## arsenopyrite-type rhodium diphosphide
r2SCAN meta-GGA results
r²SCAN bandgap excluding SOC: 0.45 eV
measured: optical gap 1.0 eV (powder, 298 K, approximate, diffuse reflectance)

## monoclinic BaBiBS₄ (P2₁/m)
r2SCAN meta-GGA results
r²SCAN bandgap excluding SOC: 2.06 eV
measured: BaBiBS4 (C2/m): band gap 2.34 eV (experimental value quoted from Geng et al.)

## tetragonal K₂PdCl₄F₂ (I4/mmm)
r2SCAN meta-GGA results
r²SCAN bandgap excluding SOC: 1.43 eV

## CdSe6Br2 (C2/m)
r2SCAN meta-GGA results
r²SCAN bandgap excluding SOC: 1.47 eV

## C17H13ClO2 (P21)
r2SCAN meta-GGA results
r²SCAN bandgap excluding SOC: 3.45 eV

## rhombohedral thallic iodate (Tl(IO₃)₃) (R3̄)
r2SCAN meta-GGA results
r²SCAN bandgap excluding SOC: 2.69 eV

## C10H4S4 (C2221)
r2SCAN meta-GGA results
r²SCAN bandgap excluding SOC: 3.31 eV

## monoclinic Ta₂O₃(SO₃)₂ (P2₁/c)
r2SCAN meta-GGA results
r²SCAN bandgap excluding SOC: 3.00 eV

## Ca5Ga2P6 (Pbam)
r2SCAN meta-GGA results
r²SCAN bandgap excluding SOC: 0.54 eV

## BaScO2F (P4/mmm)
r2SCAN meta-GGA results
r²SCAN bandgap excluding SOC: 3.62 eV

## orthorhombic CaSnS₂ (Pmn2₁)
r2SCAN meta-GGA results
r²SCAN bandgap excluding SOC: 0.78 eV

## NaYSnCl6 (P-31c)
r2SCAN meta-GGA results
r²SCAN bandgap excluding SOC: 3.50 eV

## Cs5AuPoO2 (P4/mmm)
r2SCAN meta-GGA results
r²SCAN bandgap excluding SOC: 1.32 eV

## tetragonal NaBa₂AgO₄ (P4/mmm)
r2SCAN meta-GGA results
r²SCAN bandgap excluding SOC: 1.19 eV

## C14H16N14Zn (C2/m)
r2SCAN meta-GGA results
r²SCAN bandgap excluding SOC: 3.80 eV

## monoclinic Pb₂WO₅ (C2/m)
r2SCAN meta-GGA results
r²SCAN bandgap excluding SOC: 3.36 eV
measured: band gap 3.9 eV (powder, UV/Vis reflectance absorption edge)